Q: What does PET-OMAD-S (machine-learned potential) give for Sc2O2S (P6_3/mmc, No. 194) (ε_[1-100] = +1.5%, uniaxial)?
A: The V/N is 13.3 Å³/atom.
When unstrained Sc2O2S (P63/mmc) is measured, the volume is 13.43 Å³/atom (diffraction).

Task: estimate the PET-OMat-S (machine-learned potential) result for HfTiN (Pmn2_1, No. 31) (ε_[010] = -1.6%, uniaxial).
Answer: V/N 13.9 Å³/atom

Task: estimate the RPBE result for Fe (Fm-3m) (remark: doubtful).
Answer: average DOS within approximately ±0.2 eV of the Fermi level 1.794 states/eV per atom, avg. Fermi velocity v_F 3.469 10⁵ m/s, G_VRH 163.6 GPa, aggregate Young's modulus Y (VRH) 407.4 GPa, stiffness matrix element C11 397.9 GPa and stiffness matrix element C12 200.9 GPa
Experimentally, Fe (Im-3m) has a shear modulus of 81.4 GPa (polycrystal, 293 K, soft). Experimentally, Fe (bcc, Im-3m) has a Young's modulus of 200 GPa (average).

Q: What does PBE+U give for SrCaCo4O8 (Imm2)?
A: The maximum local spin moment is 2.850 μB.

Q: What does PBE give for CdAgPO4 (Cmcm, No. 63) (biaxially strained by -0.5% in the (001) plane)?
A: The V/N is 12.9 Å³/atom.

Q: What does PET-MAD-S 1.6 (machine-learned potential) give for monoclinic Cd3TeO6?
A: The V/N is 12.5 Å³/atom.

Q: What does PBEsol give for ZnSiO3 (Cm)?
A: The m_e* is 0.33 m_e.

Task: estimate the PBE result for ordered Sn0.75Si0.25 (P3m1, No. 156).
Answer: V/N 32.1 Å³/atom

Q: What does r2SCAN give for GeSi2O6 (C222, No. 21) (biaxially strained by +3.6% in the (100) plane)?
A: The unit-cell parameter a is 4.939 Å, the b-axis lattice constant is 9.340 Å, the cell length c is 5.853 Å, the crystal density is 2.765 g/cc, the mean NN distance is 1.634 Å and the shortest O–neighbor distance in the first coordination shell is 1.613 Å.

Q: What does r2SCAN give for WMoSiN (Pmm2, No. 25) (ε_[010] = +2%, uniaxial)?
A: The average DOS within approximately ±0.2 eV of the Fermi level is 0.396 states/eV per atom and the avg. Fermi velocity v_F is 3.875 10⁵ m/s.

Q: What does PBE give for TaNb6C7 (R-3m, No. 166)?
A: The average DOS within approximately ±0.4 eV of the Fermi level is 0.370 states/eV per atom.

Task: estimate the PET-OMat-S+D3(BJ) (machine-learned potential) result for rh-In2O3 (biaxially strained by +2% in the (0001) plane).
Answer: V/N 13.3 Å³/atom
When unstrained In2O3 (R-3c) is measured, the volume is 12.61 Å³/atom (diffraction).

Task: estimate the r2SCAN result for ScNiBO4 (Pmc2_1, No. 26).
Answer: total magnetic moment per atom 0.00 μ_B/atom

Task: estimate the PBEsol result for 4H-ZnS (biaxially strained by +1.6% in the (10-10) plane).
Answer: cell length c 12.58 Å, crystal density 4.140 g/cc, mean NN distance 2.325 Å, shortest Zn–neighbor distance in the first coordination shell 2.324 Å, distance from Zn to its farthest first-shell neighbor 2.344 Å and perpendicular strain ε_⊥ along the (10-10) normal -1.322 %
Experiment gives unstrained ZnS (4H, P63mc) a = 3.814, c = 12.46 Å. Experiment gives unstrained ZnS (phase not stated) a density of 4.088 g/cm³ (single crystal, 300 K).

Q: What does PET-OMat-S (machine-learned potential) give for Pb2MnFeO6 (P4/mmm, No. 123)?
A: The V/N is 12.0 Å³/atom.

Q: What does PBE give for ordered Ni2Sn0.5Si0.5 (P-6m2, No. 187)?
A: The ΔH_f is -0.22 eV atom⁻¹.

Q: What does PBE give for PdFeCoNi (Pmmm, No. 47)?
A: The total magnetic moment per atom is 1.40 μ_B/atom.
As measured, Fe0.25Co0.25Ni0.25Pd0.25 (alloy, Fm-3m) has a saturation moment per atom of 1.458 μB (50 K, isothermal magnetization curve).

Task: estimate the PBEsol result for Ba3ZrTi2O9 (P4/mmm).
Answer: unit-cell parameter a 4.057 Å, cell length c 12.07 Å, crystal density 6.207 g/cc, mean NN distance 2.156 Å, shortest Ti–neighbor distance in the first coordination shell 1.936 Å and distance from Ti to its farthest first-shell neighbor 2.029 Å

Q: What does PET-OMAD-S (machine-learned potential) give for Pd2PtCo3O6 (C2/m) (+0.75% biaxial strain in the (010) plane)?
A: The V/N is 10.2 Å³/atom.

Task: estimate the rev-vdW-DF2 result for h-BN (P6_3/mmc, No. 194) (biaxially strained by +1% in the (0001) plane).
Answer: V/N 9.1 Å³/atom
Measurements on unstrained BN (P63/mmc) find a volume of 9.04 Å³/atom (diffraction).

Q: What does Stillinger-Weber (force field) give for ordered Cd0.25Hg0.75S0.5Se0.5 (P3m1, No. 156)?
A: The minimum optical phonon frequency ω_min at the Γ point (imaginary modes negative) is 36.00 cm^-1.

Q: What does PBEsol give for Ga4Al2P5Sb (Cm) (+1.6% biaxial strain in the (010) plane)?
A: The V/N is 22.0 Å³/atom.

Q: What does LDA give for Y3InP4 (Pm-3m, No. 221)?
A: The Poisson's ratio (Hill) is 0.265, the polycrystalline P-wave velocity is 5.744 km/s, the polycrystalline shear wave velocity is 3.247 km/s and the Θ_D (elastic) is 387.4 K.

Q: What does PBE give for HfWO5 (Pm)?
A: The V/N is 14.0 Å³/atom.

Task: estimate the PBEsol result for Lu2Ge2O7 (Fd-3m, No. 227) (constrained to the Lu2Zr2O7 lattice).
Answer: computed bandgap 1.63 eV

Task: estimate the PBEsol result for ScInAl2N4 (I-4).
Answer: stiffness matrix element C33 202.6 GPa, stiffness matrix element C44 109.9 GPa, Poisson's ratio (Hill) 0.316, polycrystalline P-wave velocity 7.651 km/s, polycrystalline shear wave velocity 3.965 km/s and Θ_D (elastic) 570.0 K

Q: What does r2SCAN give for AgCuAl2 (P4mm, No. 99)?
A: The average DOS within approximately ±0.2 eV of the Fermi level is 0.328 states/eV per atom.

Q: What does rev-vdW-DF2 give for InFePBr (P4mm, No. 99) (constrained to the InScPBr lattice)?
A: The mean NN distance is 2.707 Å and the average of the 4 shortest interatomic distances from the Fe site is 2.566 Å.

Q: What does PBE give for B1 LaAs (biaxially strained by -1.2% in the (001) plane)?
A: The strain energy E_s is 4.733 meV/atom and the average in-plane normal stress (+ tensile, − compressive) is -2.146 GPa.

Task: estimate the rev-vdW-DF2 result for ordered In0.5Al0.5Se0.5Te0.5 (P3m1, No. 156) (biaxially strained by +0.8% in the (0001) plane).
Answer: perpendicular strain ε_⊥ along the (0001) normal -0.477 %

Task: estimate the WC result for ordered Mg0.5Zn0.5O (P3m1, No. 156) (remark: doubtful: it includes the strain energy of another functional's geometry).
Answer: energy relative to the C2/m phase 3.97 meV/atom

Task: estimate the PBEsol result for Sn2GeGa5 (P3m1, No. 156) (remark: doubtful: two programs disagree under PBEsol).
Answer: V/N 23.7 Å³/atom